Calculated properties

According to SOGGA, the Fe_Ge defect (site 1 of 2) in tetragonal Ge2NbO8Y [I-4m2, No. 119] (1 in 6) (remark: doubtful) has a calculated largest energy gap near the Fermi level of 0.614 eV.
At the HSE06 level, trigonal Al3As4Ga3Sb2 [P3m1, No. 156] shows a calculated largest energy gap near the Fermi level of 0.549 eV and a calculated energy gap between occupied and unoccupied states of 0.549 eV.
According to GW (G0W0 from r²SCAN), orthorhombic O8Sn7Zn [Amm2, No. 38] has a calculated largest energy gap near the Fermi level of 1.214 eV and a calculated energy gap between occupied and unoccupied states of 1.214 eV.
At the HSE06+D3(BJ) level, the V_Se^{0} defect (site 3 of 6) in orthorhombic BiSbSe3 [Pmn21, No. 31] (40-atom cell) shows a calculated largest energy gap near the Fermi level of 1.273 eV and a calculated energy gap between occupied and unoccupied states of 1.273 eV.
According to HSE06, the Nb_Cr defect in triclinic AgCr2H4O10Sc [P-1, No. 2] (1 in 6) (remark: doubtful) has a calculated largest energy gap near the Fermi level of 1.633 eV.
At the DD-r²SCANH+SOC level, the Al_Ga^{0} defect (6-fold site) in tetragonal Al2Ga2InN5 [I4mm, No. 107] (50-atom cell) shows a calculated largest energy gap near the Fermi level of 2.047 eV and a calculated energy gap between occupied and unoccupied states of 2.047 eV.
According to PBEsol, the Hg_In defect in tetragonal AlInTe4Zn [I-4, No. 82] (1 in 5) has a calculated largest energy gap near the Fermi level of 0.953 eV and a calculated energy gap between occupied and unoccupied states of 0.000 eV.
At the HSE06 level, Sn5Ge6Si5 [P1] shows a calculated largest energy gap near the Fermi level of 0.337 eV and a calculated energy gap between occupied and unoccupied states of 0.337 eV.
At the HSE06 level, the Sb_P defect (site 2 of 3) in monoclinic As3Ga7NP3 [Cm, No. 8] (1 in 9) (remark: doubtful: the cells may differ in a second way, such as a distortion that only some of them made, so their differences needn't come from the stated change) shows a calculated largest energy gap near the Fermi level of 0.872 eV and a calculated energy gap between occupied and unoccupied states of 0.872 eV.
At the DD-r²SCANH level, orthorhombic As2Ga3N [C2221, No. 20] shows a calculated largest energy gap near the Fermi level of 1.090 eV and a calculated energy gap between occupied and unoccupied states of 1.090 eV.
At the N12 level, Mo2Se3Te [R3m] shows a calculated largest energy gap near the Fermi level of 0.640 eV and a calculated energy gap between occupied and unoccupied states of 0.640 eV. When Mo2Se3Te (alloy, P63/mmc) is measured, the optical gap is 1.42 eV (1 layer, photoluminescence peak).
At the rMS-RPBEl level, the Mo_Mg defect in orthorhombic MgO3V [Cmcm, No. 63] (25% Mo) shows a calculated largest energy gap near the Fermi level of 1.804 eV and a calculated energy gap between occupied and unoccupied states of 0.515 eV.
At the HSE06 level, the Ge_As defect in rhombohedral Al5AsP3Sb [R3m, No. 160] (1 in 4) (remark: doubtful) shows a calculated largest energy gap near the Fermi level of 0.723 eV, a total spin moment ms of the cell of 0.000 μ_B and a maximum local spin moment of 0.000 μ_B.
At the DD-RSH-CAM level, the V_Be^{0} defect in rhombohedral As2BeK4 [R-3m, No. 166] (49-atom cell) (remark: doubtful) shows a calculated largest energy gap near the Fermi level of 1.599 eV.
At the HSE06 level, the Bi_Se defect (site 1 of 3) in tetragonal Cd3Mg2Se5 [I-4m2, No. 119] (1 in 25) shows a calculated largest energy gap near the Fermi level of 1.124 eV, a calculated energy gap between occupied and unoccupied states of 0.000 eV, a total spin moment ms of the cell of 1 μ_B and a maximum local spin moment of 0.307 μ_B.
At the HSE06 level, the As_Si defect in gamma-nickel orthosilicate (1 in 8) shows a calculated largest energy gap near the Fermi level of 1.962 eV, a calculated energy gap between occupied and unoccupied states of 1.425 eV, a total spin moment ms of the cell of 31 μ_B and a maximum local spin moment of 1.744 μ_B.
At the HSE06 level, the Ge_As defect (site 6 of 8) in monoclinic Al4As8GaIn3 [Pm, No. 6] (1 in 16) shows a calculated largest energy gap near the Fermi level of 1.352 eV and a calculated energy gap between occupied and unoccupied states of 0.000 eV.
According to TM, the Sb_Si defect (site 1 of 2) in monoclinic C2Ge2Si3Sn [C2, No. 5] (1 in 18) has a calculated largest energy gap near the Fermi level of 0.383 eV and a calculated energy gap between occupied and unoccupied states of 0.000 eV.
According to DD-RSH-CAM, monoclinic Bi2O5Sr2 [P21/m, No. 11] has a calculated largest energy gap near the Fermi level of 4.015 eV and a calculated energy gap between occupied and unoccupied states of 4.015 eV.
According to rSCAN, the Hg_Na defect (site 2 of 2) in rhombohedral BiNa2O6Ta [R3, No. 146] (1 in 8) has a calculated largest energy gap near the Fermi level of 1.374 eV and a calculated energy gap between occupied and unoccupied states of 0.000 eV.
At the HSE06+SOC level, the H_i^{0} defect in trigonal Ca2I6Pb [P-31m, No. 162] (27-atom cell) (remark: doubtful) shows a calculated largest energy gap near the Fermi level of 1.956 eV.
According to DD-r²SCANH, the Cl_O defect (4-fold site) in hexagonal O6RbScSe2 [P63mc, No. 186] (1 in 24) (remark: doubtful) has a calculated largest energy gap near the Fermi level of 3.521 eV. As measured, undoped O6RbScSe2 (P63mc) has an optical gap of 4.9 eV (298 K, UV-vis diffuse reflectance).
At the HSE06 level, Na substituting for Y in YVO4 [I41/amd] (1 in 6) shows a calculated largest energy gap near the Fermi level of 3.401 eV, a calculated energy gap between occupied and unoccupied states of 0.349 eV, a total spin moment ms of the cell of 2 μ_B and a maximum local spin moment of 0.435 μ_B. Experimentally, undoped YVO4 (I41/amd) has an optical gap of 4.0 eV (approximate absorption edge).
At the HISS level, the C_N defect in trigonal NOP [P32, No. 145] (16.7% C) shows a calculated largest energy gap near the Fermi level of 3.288 eV, a calculated energy gap between occupied and unoccupied states of 2.788 eV, a total spin moment ms of the cell of 1 μ_B and a maximum local spin moment of 0.434 μ_B.
According to AM05, the Cd_Zn^{0} defect (site 3 of 3) in monoclinic CdMgO5Zn3 [Cm, No. 8] (30-atom cell) has a calculated largest energy gap near the Fermi level of 0.804 eV and a calculated energy gap between occupied and unoccupied states of 0.804 eV.
According to TASK, the V_Pd^{0} defect in trigonal MnO6Pd2 [P-31m, No. 162] (27-atom cell) has a calculated largest energy gap near the Fermi level of 0.519 eV and a calculated energy gap between occupied and unoccupied states of 0.000 eV.
According to r2SCAN, the V_Cl^{0} defect (next to 1 Mn) in tetragonal Cl6MnNaTl2 [I4/m, No. 87] (30-atom cell) has a calculated largest energy gap near the Fermi level of 1.449 eV and a calculated energy gap between occupied and unoccupied states of 0.000 eV.
At the HSE06 level, monoclinic P2Sr [P21/c, No. 14] shows a calculated largest energy gap near the Fermi level of 1.443 eV and a calculated energy gap between occupied and unoccupied states of 1.443 eV. Experimentally, it has a band gap of 1.3 eV (UV-vis spectroscopy).
At the rev-vdW-DF2 level, tetragonal Al3In2P5 [I-4m2, No. 119] shows a calculated largest energy gap near the Fermi level of 1.431 eV and a calculated energy gap between occupied and unoccupied states of 1.431 eV.
At the HSEsol level, the P_Sb defect in orthorhombic AsCdSbSn [I212121, No. 24] (25% P) shows a calculated largest energy gap near the Fermi level of 0.218 eV and a calculated energy gap between occupied and unoccupied states of 0.218 eV.
According to LDA, the S_Te defect (3-fold site) in rhombohedral Sb2SnTe4 [R-3m, No. 166] (1 in 16) has a calculated largest energy gap near the Fermi level of 0.343 eV and a calculated energy gap between occupied and unoccupied states of 0.343 eV.
At the HSE06 level, triclinic As6Cd12P18Si11Sn [P1, No. 1] shows a calculated largest energy gap near the Fermi level of 1.931 eV and a calculated energy gap between occupied and unoccupied states of 1.931 eV.